Calculated properties

Formula	Space group	Case	Method	Remark	Result	experiment
Mg3BN3	P4/mmm	neutral Mg vacancy (5-fold site), 56-atom cell	HSE06 hybrid DFT	-	computed width of the largest electronic gap close to EF 1.369 eV; computed E_LUMO − E_HOMO 0.000 eV; M_tot per cell 2 Bohr magnetons; maximum local spin moment 0.366 Bohr magnetons	-
M'-YTaO4	P2/c	Au substituting for Ta, 1 in 4	B1WC	-	computed width of the largest electronic gap close to EF 3.232 eV; computed E_LUMO − E_HOMO 3.232 eV	undoped YTaO4 (P2/c): band gap = 5.1 eV (powder, absorption edge and luminescence excitation)
TiSi₇C₈	Cm	-	AM05	-	computed width of the largest electronic gap close to EF 1.543 eV; computed E_LUMO − E_HOMO 1.543 eV	-
AlGa₅As₂Sb₄	Cm	neutral antisite Sb on the As sublattice (SbAs) (next to 2 Al and 2 Ga), periodic cell with 36 atoms	HSE12s	-	computed width of the largest electronic gap close to EF 0.659 eV; computed E_LUMO − E_HOMO 0.659 eV	-
Cu2ZnSiSe4	Pmn21	-	WC	-	computed width of the largest electronic gap close to EF 0.440 eV; computed E_LUMO − E_HOMO 0.440 eV	band gap = 2.2 eV (orthorhombic, wurtzite-derived)
LiBaBi	P63/mmc	Sn substituting for Bi, 1 in 8	WC	-	computed width of the largest electronic gap close to EF 0.221 eV; computed E_LUMO − E_HOMO 0.000 eV	-
Ge2Si	P-3m1	As substituting for Si (next to 3 Ge and 1 Si), 1 in 12	HSE06 hybrid DFT	-	computed width of the largest electronic gap close to EF 0.661 eV; computed E_LUMO − E_HOMO 0.000 eV	-
CdBeSSe	P3m1	neutral Be vacancy (VBe), periodic cell with 36 atoms	r2SCAN meta-GGA	-	computed width of the largest electronic gap close to EF 1.873 eV; computed E_LUMO − E_HOMO 0.000 eV	-
AlAg₂BO₄	I-4	Pb incorporated on the Al sublattice (PbAl), substitution level 1/4	HSE06 hybrid DFT	-	computed width of the largest electronic gap close to EF 1.033 eV; computed E_LUMO − E_HOMO 0.450 eV; M_tot per cell 1 Bohr magnetons; maximum local spin moment 0.133 Bohr magnetons	-
potassium carbodiimide (K₂CN₂)	C2/m	Sr incorporated on the K sublattice (SrK), substitution level 1/14	r2SCAN+rVV10	-	computed width of the largest electronic gap close to EF 3.572 eV; computed E_LUMO − E_HOMO 0.000 eV	-
bismuth niobate (BiNbO₄)	P-1	In incorporated on the Bi sublattice (InBi) (7-fold site), substitution level 1/4	HSE06 hybrid DFT	-	computed width of the largest electronic gap close to EF 3.872 eV; computed E_LUMO − E_HOMO 3.872 eV	BiNbO4 (P-1): optical gap = 3.36 eV (at an unstated temperature, by diffuse reflectance, on a polycrystal)
Nb₂LuLaO₈	P2	-	r2SCAN+D3(BJ)	-	computed width of the largest electronic gap close to EF 3.855 eV; computed E_LUMO − E_HOMO 3.855 eV	-
CuCNS	P6₃mc	Ge incorporated on the S sublattice (GeS), substitution level 1/8	HSE06 hybrid DFT	-	computed width of the largest electronic gap close to EF 1.366 eV; computed E_LUMO − E_HOMO 0.000 eV	undoped CuCNS (P63mc): band gap = 3.6 eV
CaInCl3	Cmcm	Pb substituting for In, 1 in 6	DD-RSH-CAM	doubtful	computed width of the largest electronic gap close to EF 2.340 eV	-
SnCa₂S₄	Ama2	-	DFT-LDA	-	computed width of the largest electronic gap close to EF 2.496 eV; computed E_LUMO − E_HOMO 2.496 eV	SnCa2S4 (orthorhombic): band gap = 2.32 eV
HfGe₃Si₂N₈	C2/m	-	HSE06 hybrid DFT	-	computed width of the largest electronic gap close to EF 2.410 eV; computed E_LUMO − E_HOMO 2.410 eV	-
Sn₃Se₃S	-	neutral Sn vacancy (VSn) (next to 1 S and 3 Se) in a sheet, periodic cell with 28 atoms	DFT (PBEsol)	-	computed width of the largest electronic gap close to EF 0.268 eV; computed E_LUMO − E_HOMO 0.268 eV	-
CdK₂CsF₅	Immm	neutral Cd vacancy (VCd), periodic cell with 36 atoms	HSE06 hybrid DFT	-	computed width of the largest electronic gap close to EF 5.942 eV; computed E_LUMO − E_HOMO 0.000 eV; M_tot per cell 2 Bohr magnetons; maximum local spin moment 0.241 Bohr magnetons	-
La₂Se₂HF	P-6m2	neutral La vacancy (VLa) (next to 3 F), periodic cell with 24 atoms	HSE06 hybrid DFT	doubtful: the cells may be in different spin or electronic states, so their differences needn't come from the stated change	computed width of the largest electronic gap close to EF 2.632 eV	-
ordered GaP₀.₃₇₅As₀.₆₂₅	P2	neutral As vacancy (VAs) (site 2 of 3), periodic cell with 32 atoms	HSE06 hybrid DFT	-	computed width of the largest electronic gap close to EF 0.801 eV; computed E_LUMO − E_HOMO 0.000 eV	-
wolframite-type ScNbO4	P2/c	K substituting for Sc, 1 in 8	HSE06 hybrid DFT	-	computed width of the largest electronic gap close to EF 2.600 eV; computed E_LUMO − E_HOMO 2.600 eV; M_tot per cell 2 Bohr magnetons; maximum local spin moment 0.495 Bohr magnetons	ScNbO4 (P2/c): optical gap = 4.8 eV (from a fit with excitons, not a Tauc plot, at room temperature, by diffuse reflectance, on a powder)
GaAuAg₂F₆	C2/m	neutral antisite Au on the Ag sublattice (AuAg), periodic cell with 30 atoms	PBE0-1/3	-	computed width of the largest electronic gap close to EF 3.724 eV; computed E_LUMO − E_HOMO 3.724 eV	-
PtSnS₄	P3m1	-	r2SCAN+rVV10	-	computed width of the largest electronic gap close to EF 0.978 eV; computed E_LUMO − E_HOMO 0.978 eV	-
chalcopyrite magnesium silicon arsenide	I-42d	Au incorporated on the Mg sublattice (AuMg), substitution level 1/16	DFT (PBEsol)	doubtful: the moment doesn't fit the electron count, so bands are partly filled on this k-mesh	computed width of the largest electronic gap close to EF 0.714 eV; computed E_LUMO − E_HOMO 0.000 eV	undoped MgSiAs2 (I-42d): band gap = 1.83 eV